First-principles data

rock-salt PbSe (Fm-3m, No. 225)
functional: RPBE
calculated band gap: 0.5 eV
measured: band gap = 0.26 eV (NaCl type, at L)

alpha-LiAlO2 (R-3m), (11-20) surface, 4.2 Å film
functional: HSE06@PBE
calculated band gap: 4.1 eV

monoclinic AuGaGeTe2Se2 (C2, No. 5)
functional: HSE06@PBE
calculated band gap: 0.9 eV

Al3GaB2P6 (Pm)
functional: DFT-PBE
calculated band gap: 0.9 eV

BaSrF2ClI (Pm)
functional: HSE03
calculated band gap: 5.2 eV

wurtzite CdTe (P63mc, No. 186), (11-20) face, t_film = 7.0 Å
functional: HSE06@PBE
calculated band gap: 2.4 eV
measured: CdTe (wurtzite, P63mc): band gap = 1.53 eV (nanostructure, micro-photoluminescence)

tetragonal perovskite NaTaO3
functional: GW (G0W0@PBE)
calculated band gap: 3.5 eV
measured: NaTaO3 (orthorhombic, Pnma): band gap = 4.1 eV (direct)

Sc3SN2 (Immm)
functional: DFT-PBE
calculated band gap: 0.0 eV